[PBEsol] RbRhO2 (space group R-3m, no. 166): V/N = 13.2 Å³ per atom
[r2SCAN+rVV10] Pt2AgCu (space group P4mm, no. 99): V/N = 14.7 Å³ per atom
[LDA] ordered PdGe0.5Si0.5 (space group Fm-3m, no. 225): V/N = 14.2 Å³ per atom
[SevenNet-0 (machine-learned potential)] K2ThSnS4 (space group P2/m, no. 10): V/N = 28.8 Å³ per atom
[BEEF-vdW] AgAuSn8 (space group C222, no. 21), +1% (100) biaxial strain (remark: doubtful: it relaxed to a cell whose proportions differ from the given one's by over 8%): V/N = 27.7 Å³ per atom
[TM] VMoP2 (space group Imm2, no. 44): V/N = 13.6 Å³ per atom
[GFN1-xTB (tight binding)] ordered W0.5Mo0.5Se2 (space group Cm, no. 8), external pressure of 2 GPa (remark: doubtful: it relaxed to a cell whose proportions differ from the given one's by over 8%): V/N = 18.5 Å³ per atom
[HSE06] hcp Ru: V/N = 13.2 Å³ per atom [experiment: volume = 13.57 Å³/atom (diffraction)]
[PBEsol+D3(BJ)] MgCd4Se3S2 (space group C2, no. 5): V/N = 26.0 Å³ per atom
[optPBE-vdW] MoCo3 (space group Pmmn): V/N = 11.7 Å³ per atom [experiment: MoCo3 (P63/mmc): volume = 11.69 Å³/atom (diffraction)]
[MACE-MPA-0 (machine-learned potential)] LaCoNiAs2 (space group I-4m2, no. 119), under uniaxial strain of -3% in the [001] direction: V/N = 17.1 Å³ per atom
[LDA] AuMg3Zn2 (space group Amm2, no. 38): V/N = 16.3 Å³ per atom